Simulation summary

[PBEsol] intermetallic Sr2NiAu (P63/mmc, No. 194): density of states within about 0.2 eV of the Fermi level = 0.745 states/eV per atom, shear modulus (Hill average) = 10.44 GPa, Young's modulus (Hill average) = 27.86 GPa, elastic constant C11 = 65.81 GPa, elastic constant C12 = 37.14 GPa, elastic constant C13 = 11.75 GPa
[SCAN+rVV10] YTiBr6 (Fm-3m): density of states within about 0.2 eV of the Fermi level = 0.757 states/eV per atom, spin polarisation near the Fermi level = 100 %, largest spin moment on one atom = 0.913 μB
[r2SCAN] intermetallic TaAg (Cmme, No. 67): density of states within about 0.2 eV of the Fermi level = 0.682 states/eV per atom, mean Fermi velocity = 4.684 10⁵ m/s, shear modulus (Hill average) = 42.46 GPa, Young's modulus (Hill average) = 116.2 GPa, Poisson's ratio (Hill average) = 0.369, longitudinal speed of sound in a polycrystal = 3.872 km/s
[MVS] intermetallic Pd2Au3AgIn3 (P-62m, No. 189), under 2.5 GPa (remark: doubtful): density of states within about 0.2 eV of the Fermi level = 0.288 states/eV per atom
[r2SCAN+D3(BJ)] hafnium platinum vanadium sulfide HfPtVS6 (P312, No. 149), at the lattice parameters of HfZrVS6 (remark: doubtful): density of states within about 0.2 eV of the Fermi level = 0.286 states/eV per atom
[WC] La3Ru2Sn3 (C2/m): density of states within about 0.2 eV of the Fermi level = 0.599 states/eV per atom
[PBEsol] intermetallic Sr2Au6Sn (C2/m, No. 12): density of states within about 0.2 eV of the Fermi level = 0.347 states/eV per atom
[SOGGA] Zr2NbSb (P4/mmm): density of states within about 0.2 eV of the Fermi level = 0.591 states/eV per atom, mean Fermi velocity = 4.134 10⁵ m/s
[SCAN] calcium cadmium zinc silicide CaCdZnSi2 (I-4m2, No. 119): density of states within about 0.2 eV of the Fermi level = 0.228 states/eV per atom
[LAK] calcium lanthanum iridium arsenide CaLaIr4As4 (P4/mmm, No. 123), +4.5% equibiaxial strain in (001) (remark: doubtful): density of states within about 0.2 eV of the Fermi level = 0.734 states/eV per atom
[r2SCAN] intermetallic Ti5In (Cmmm, No. 65), +1.5% [010] uniaxial strain: density of states within about 0.2 eV of the Fermi level = 1.266 states/eV per atom
[LDA] RbMnP (P4/nmm): density of states within about 0.2 eV of the Fermi level = 0.775 states/eV per atom, spin polarisation near the Fermi level = -46.77 %, largest spin moment on one atom = 1.839 μB [expt.: ordered moment 3.87 μB (powder, for Mn, 12.5 K, neutron diffraction)]
[r2SCAN] intermetallic CoNi3 (P-6m2, No. 187): density of states within about 0.2 eV of the Fermi level = 1.147 states/eV per atom, mean Fermi velocity = 3.069 10⁵ m/s, spin polarisation near the Fermi level = -75.95 %, largest spin moment on one atom = 1.994 μB [expt.: CoNi3 (Fm-3m): ordered moment 1.9 μB (for Co, neutron diffraction)]
[LDA] intermetallic Y3CoZn2 (P4/mmm, No. 123) (remark: doubtful: the average over energy may be far from the value at the Fermi level itself, and can even change the other way): density of states within about 0.2 eV of the Fermi level = 0.840 states/eV per atom
[LAK] AuCu3-type YPt3: density of states within about 0.2 eV of the Fermi level = 0.713 states/eV per atom
[PBEsol] intermetallic Pt7Cu (Fm-3m, No. 225), -1% [111] uniaxial strain: density of states within about 0.2 eV of the Fermi level = 1.204 states/eV per atom, energy relative to the unstrained cell = 1.298 meV/atom, uniaxial stress, positive in tension = -2.886 GPa
[PBEsol] Nb3WAl2B2 (P3m1): density of states within about 0.2 eV of the Fermi level = 0.372 states/eV per atom, shear modulus (Hill average) = 113.1 GPa, Young's modulus (Hill average) = 278.6 GPa, elastic constant C11 = 305.5 GPa, elastic constant C12 = 94.53 GPa, elastic constant C13 = 119.5 GPa
[r2SCAN] anti-CdI2-type Ti2O (P-3m1, No. 164), under +4.5% shear between [0001] and [1-100]: density of states within about 0.2 eV of the Fermi level = 0.331 states/eV per atom, mean Fermi velocity = 4.180 10⁵ m/s, energy relative to the unstrained cell = 8.717 meV/atom, shear stress = 5.034 GPa
[r2SCAN] intermetallic Mn3CoNi4 (P4/mmm, No. 123), +1.5% equibiaxial strain in (001): density of states within about 0.2 eV of the Fermi level = 0.495 states/eV per atom, spin polarisation near the Fermi level = -45.06 %, largest spin moment on one atom = 3.591 μB
[MS1] InGa2BSb4 (R3m, No. 160): density of states within about 0.2 eV of the Fermi level = 0.065 states/eV per atom
[r2SCAN+D3(BJ)] SnPt2S2Se4 (P3m1), +2.4% uniaxial strain along [1-100], other dimensions held (remark: doubtful: the average over energy may be far from the value at the Fermi level itself, and can even change the other way): density of states within about 0.2 eV of the Fermi level = 0.095 states/eV per atom
[HLE17] intermetallic Zr5Pt4Au (P4/mmm, No. 123): density of states within about 0.2 eV of the Fermi level = 0.976 states/eV per atom
[vdW-DF] intermetallic YAg2Ga2 (I4/mmm, No. 139), under 2.5 GPa: density of states within about 0.2 eV of the Fermi level = 0.521 states/eV per atom
[mBEEF] intermetallic Mn4Cu3Al (Immm, No. 71): density of states within about 0.2 eV of the Fermi level = 0.653 states/eV per atom
[LAK] intermetallic TiNbMo6 (P4/mmm, No. 123), under +4.5% shear between [110] and [001]: density of states within about 0.2 eV of the Fermi level = 0.565 states/eV per atom
[MVS] magnesium manganese silicide MgMnSi (P4/nmm, No. 129), +1.2% [001] uniaxial strain: density of states within about 0.2 eV of the Fermi level = 0.553 states/eV per atom, spin polarisation near the Fermi level = -0.52 %, largest spin moment on one atom = 2.857 μB
[LDA] Ce2GeCl2 (P-3m1, No. 164), under 8 GPa: density of states within about 0.2 eV of the Fermi level = 3.709 states/eV per atom, spin polarisation near the Fermi level = 82.34 %, largest spin moment on one atom = 0.665 μB
[r2SCAN] intermetallic Ta3Rh (Cmcm, No. 63): density of states within about 0.2 eV of the Fermi level = 0.699 states/eV per atom
[HSE06] intermetallic Ba2LiAuIn4 (Amm2, No. 38): density of states within about 0.2 eV of the Fermi level = 0.384 states/eV per atom
[PBEsol] NiAs-type ScTe, -0.5% equibiaxial strain in (10-10): density of states within about 0.2 eV of the Fermi level = 0.783 states/eV per atom, energy relative to the unstrained cell = 0.533 meV/atom, mean in-plane stress, positive in tension = -0.624 GPa
[r2SCAN] zinc lead telluride Zn2PbTe4 (I-42m, No. 121): density of states within about 0.2 eV of the Fermi level = 0.208 states/eV per atom
[TM] RhCu5 (Amm2): density of states within about 0.2 eV of the Fermi level = 0.615 states/eV per atom